Calculated properties

| Formula | Symmetry | System | Method | Remark | Result | experimental value |
|---|---|---|---|---|---|---|
| InSnCu₂ intermetallic | P3̄m1 | P3̄m1 atomic arrangement with 50% mixed pairs | r2SCAN | - | unit-cell parameter a 4.104 Å; unit-cell edge length c 10.13 Å; density 8.103 g/cm³; avg. NN distance rNN 2.604 Å | - |
| Sr3Fe2O5 | Cmmm | - | r2SCAN | - | unit-cell parameter a 4.004 Å; lattice constant b 20.79 Å; unit-cell edge length c 3.397 Å; density 5.339 g/cm³; avg. NN distance rNN 2.150 Å | - |
| Hf₄C₂AsS | P6̄m2 | - | r2SCAN | - | unit-cell parameter a 3.401 Å; unit-cell edge length c 12.19 Å; density 11.49 g/cm³; avg. NN distance rNN 2.399 Å | - |
| PdAuBi₂ intermetallic | P3̄m1 | at 2 GPa | r2SCAN | - | unit-cell parameter a 4.419 Å; unit-cell edge length c 5.609 Å; density 12.62 g/cm³; avg. NN distance rNN 2.829 Å; average Bi-site bond length (6 nearest neighbors) 2.914 Å | - |
| N | P1̄ | - | rev-vdW-DF2 | - | unit-cell parameter a 3.943 Å; lattice constant b 3.946 Å; unit-cell edge length c 5.246 Å; density 1.140 g/cm³; avg. NN distance rNN 1.111 Å; shortest bond length from N to its first coordination sphere 1.111 Å | N2 (solid, Pa-3): density 1.026 g/cm³ (solid at low temperature) |
| AsSbSeTe₂ | C2 | at 2 GPa | PBEsol | - | unit-cell parameter a 10.10 Å; lattice constant b 7.598 Å; unit-cell edge length c 7.135 Å; density 6.695 g/cm³; avg. NN distance rNN 2.630 Å; shortest bond length from Se to its first coordination sphere 2.433 Å | - |
| hafnium nickel oxide (Hf₃NiO) | Cmcm | - | r2SCAN | - | unit-cell parameter a 3.297 Å; lattice constant b 10.81 Å; unit-cell edge length c 8.650 Å; density 13.14 g/cm³; avg. NN distance rNN 2.341 Å | - |
| CoPd₄ intermetallic | I4/m | spin-unpolarized | PBEsol | - | unit-cell parameter a 6.019 Å; unit-cell edge length c 3.781 Å; density 11.75 g/cm³; avg. NN distance rNN 2.660 Å | - |
| Pd2Ge | P4/nmm | - | r2SCAN | - | unit-cell parameter a 3.808 Å; unit-cell edge length c 6.418 Å; density 10.19 g/cm³; avg. NN distance rNN 2.447 Å; shortest bond length from Pd to its first coordination sphere 2.408 Å; longest Pd–neighbour distance in the first coordination sphere 3.024 Å | Pd2Ge (Fe2P type, P-62m): density 10.69 g/cm³ (X-ray density) |
| titanium vanadium ruthenium silicide (Ti₃VRu₂Si₄) | Amm2 | +3% [010] uniaxial strain | r2SCAN | - | unit-cell parameter a 3.783 Å; lattice constant b 9.001 Å; unit-cell edge length c 8.533 Å; density 5.818 g/cm³; avg. NN distance rNN 2.450 Å; shortest bond length from V to its first coordination sphere 2.493 Å | - |
| scandium tantalum carbide (Sc₂TaC₂) | C2/c | - | r2SCAN | - | unit-cell parameter a 5.585 Å; lattice constant b 9.775 Å; unit-cell edge length c 5.601 Å; density 6.727 g/cm³; avg. NN distance rNN 2.179 Å; ∠(a, c) of the conventional cell 107.8 ° | - |
| barium indium oxide (BaIn₂O₄) | R3̄m | - | HSE06+D3 | - | unit-cell parameter a 3.841 Å; unit-cell edge length c 27.91 Å; density 6.021 g/cm³; avg. NN distance rNN 2.108 Å; shortest bond length from Ba to its first coordination sphere 2.630 Å; longest Ba–neighbour distance in the first coordination sphere 2.630 Å | - |
| ordered Mg₀.₂₅Cd₀.₇₅O | Cmmm | Cmmm ordering | HSE06 | - | unit-cell parameter a 6.517 Å; lattice constant b 9.214 Å; unit-cell edge length c 3.246 Å; density 7.251 g/cm³; avg. NN distance rNN 2.249 Å | - |
| delta-WC | - | +1.5% [112̄0] uniaxial strain | r2SCAN | - | unit-cell parameter a 2.912 Å; unit-cell edge length c 2.832 Å; density 15.49 g/cm³; avg. NN distance rNN 2.196 Å; shortest bond length from C to its first coordination sphere 2.196 Å; longest C–neighbour distance in the first coordination sphere 2.209 Å | unstrained WC (P-6m2): density 15.8 g/cm³ (ceramic, sintered); unstrained WC (δ-WC, hexagonal, P-6m2): a = 2.906, c = 2.839 Å (298 K) |
| La₄Cu₄As₃P | Imm2 | at 3 GPa | r2SCAN | - | unit-cell parameter a 4.082 Å; lattice constant b 17.00 Å; unit-cell edge length c 7.080 Å; density 7.204 g/cm³; avg. NN distance rNN 2.602 Å; shortest bond length from P to its first coordination sphere 2.291 Å | - |
| BF₂ | P2₁/c | - | r2SCAN+rVV10 | doubtful: two programs disagree under rev-vdW-DF2 | unit-cell parameter a 4.597 Å; lattice constant b 6.219 Å; unit-cell edge length c 6.188 Å | a = 4.826 Å (single crystal, single-crystal X-ray diffraction, on the paper's own axes) |